[DFT (LDA)] Hf3VTe8 (R-3m), 2D sheet, 2L: electron work function = 5.02 eV
[vdW-DF] Rb2MgMnF6 (Fm-3m), In_Mg, 1 out of 4 (remark: doubtful: it includes the strain energy of another functional's geometry): substitution energy = 5.13 eV
[DFT (r2SCAN)] Ba2UNiO6 (Fm-3m), neutral V_U, 40-atom host supercell: net spin magnetisation per cell = 7.997 μB, maximum spin magnetic moment on a single atom = 1.645 μB
[hybrid DFT (HSE06)] Ti2NbSn (Cmcm): density of states within about 0.2 eV of the Fermi energy = 0.586 states/eV per atom
[hybrid DFT (HSE06)] ordered Al0.75Ga0.25B2 (Fmmm) (remark: doubtful: it includes the strain energy of another functional's geometry): ΔE_mix vs. P6/mmm AlB2 and P6/mmm GaB2 = 13.73 meV/atom
[r2SCAN+rVV10] HfPtSi (Pnma), Mn substituting for Pt, 1 in 8 (remark: doubtful: it includes the strain energy of another functional's geometry): substitution energy = 1.26 eV
[DFT (r2SCAN)] Al5AsSe4 (Immm): Debye temperature from elastic constants = 355.8 K
[DFT (r2SCAN)] MgY2Sc, (110)-oriented film, about 7 Å thick, with cadmium in place of the outermost magnesium: electron work function = 2.98 eV
[HSEsol] Cr3Se8 (R-3), neutral V_Cr, 33-atom host supercell: net spin magnetisation per cell = 24 μB, maximum spin magnetic moment on a single atom = 3.138 μB
[PET-MAD-S 1.6 (machine-learned potential)] Na5AuBr3Cl (Cm): cell volume per atom = 25.4 A^3/atom
[DFT (r2SCAN)] ordered MgSe0.5Te0.5(11-20) surface (R3m), film thickness 10.9 Å: ionization energy = 6.00 eV
[hybrid DFT (HSE06)] Ca2CuO2Cl2(100) surface (I4/mmm), film thickness 7.6 Å: calculated bandgap energy = 0.00 eV [expt.: bulk Ca2CuO2Cl2 (I4/mmm): optical gap 2.04 eV (charge-transfer peak in steady-state reflectivity at room temperature)]
[DFT (PBEsol)] PtPd3Bi8(0001) surface (R-3), film thickness 11.7 Å: electron work function = 3.90 eV
[HISS] CaCoSb2 (P4/nmm), (101) surface, 7.8 Å film: calculated bandgap energy = 0.00 eV
[MS0] ordered Mg0.125Zn0.875S0.875Se0.125 (P3m1), neutral V_S (site 7 of 7), 48-atom host supercell: calculated maximum gap around the Fermi energy = 1.997 eV, calculated highest occupied to lowest unoccupied eigenvalue gap = 1.997 eV
[r2SCAN+SOC] Nb8Au (I4/mmm), (101) surface, 6.4 Å film: density of states within about 0.2 eV of the Fermi energy = 1.039 states/eV per atom
[PET-MAD-S 1.6 (machine-learned potential)] CsKZn2As2 (P-3m1): lowest optical phonon frequency at Γ (imaginary shown as negative) = 47.28 cm-1
[DFT (PBEsol)] Sr2TiAlO6 (Fm-3m), neutral V_Sr, 40-atom cell, μi = μi(pure element): defect formation energy = 9.23 eV
[DFT (LDA)] ordered PbCdS1.5Te0.5 (Pm), neutral V_Cd (next to 3 S and 1 Te), 32-atom cell, μi = μi(pure element) (remark: doubtful: it includes the strain energy of another functional's geometry): defect formation energy = 2.49 eV
[vdW-DF-cx] ordered CdS0.875Se0.125 (Pmm2), neutral V_S (site 1 of 5), 32-atom cell, μi = μi(pure element) (remark: doubtful: it includes the strain energy of another functional's geometry): defect formation energy = 3.02 eV
[DFT (PBEsol)] Mn3Ga2Al (Cmmm): density of states within about 0.2 eV of the Fermi energy = 0.500 states/eV per atom, spin polarization near EF = -31.55 %, maximum spin magnetic moment on a single atom = 2.436 μB
[DFT (LDA)] Ti2ZnN MAX phase: density of states within about 0.4 eV of the Fermi energy = 0.562 states/eV per atom
[DFT (PBEsol)] Ta2GaC MAX phase (P63/mmc), Si_C, 1 out of 8: density of states within about 0.4 eV of the Fermi energy = 0.393 states/eV per atom
[rev-vdW-DF2] ThZr3N4I4 (I4mm): average electron effective mass = 1.65 m_e